DFT results

[RPA@PBEsol] inverse Heusler Fe2CoSi [F-43m, no. 216] (remark: doubtful: it includes the strain energy of another functional's geometry): enthalpy of formation = -0.30 eV/atom
[HISS] Mn9CoPt2 [P-3m1, no. 164] (remark: not the ground state; doubtful: the run may have ended in a false, metastable or unconverged electronic or spin state): total magnetic moment per atom = 0.92 μ_B/atom
[GGA-PBEsol] rammelsbergite (NiAs2) [Pnnm] (remark: doubtful: two programs disagree under PBEsol): product of resistivity and electron mean free path, averaged over directions = 14.05 10⁻¹⁶ Ω m²
[GGA-PBEsol] chalcopyrite silver aluminum ditelluride (remark: without LO-TO splitting): ω_max(Γ) = 312 cm^-1
[HSE] SrCaSc4O8 [F-43m, no. 216], (110) in-plane biaxial strain of +0.75% (remark: without LO-TO splitting): ω_max(Γ) = 645 cm^-1
[SG4] Y3Pd2Al [P4/mmm]: electronic DOS in a window of about ±0.2 eV centered on the Fermi energy = 0.623 states/eV per atom
[r²SCAN] MgSnF6 [Fm-3m]: enthalpy of formation = -3.17 eV/atom
[GGA-PBEsol] Zr2TaIn [P4/mmm, no. 123]: product of resistivity and electron mean free path, averaged over directions = 10.73 10⁻¹⁶ Ω m², basal-plane ρλ = 8.478 10⁻¹⁶ Ω m², c-axis resistivity–mean free path product = 22.89 10⁻¹⁶ Ω m², isotropic Poisson ratio (VRH) = 0.335, v_L (polycrystal) = 4.306 km s⁻¹, v_t (polycrystal) = 2.146 km s⁻¹
[GGA-PBEsol] Cd2OS [P3m1], at 1 GPa: lowest optical-branch frequency at the BZ center (negative for an imaginary mode) = 38.07 cm^-1
[AM05] Ti5NbC2N4 [Amm2, no. 38]: electronic DOS in a window of about ±0.4 eV centered on the Fermi energy = 0.481 states/eV per atom
[r²SCAN] monoclinic barium bismuth oxide [C2/m, no. 12] (remark: without LO-TO splitting): ω_max(Γ) = 515 cm^-1 [experiment: highest zone-centre phonon 570 cm⁻¹ (monoclinic distorted perovskite, Raman scattering)]
[r²SCAN] HfRuN [P4/nmm]: computed band gap = 0.00 eV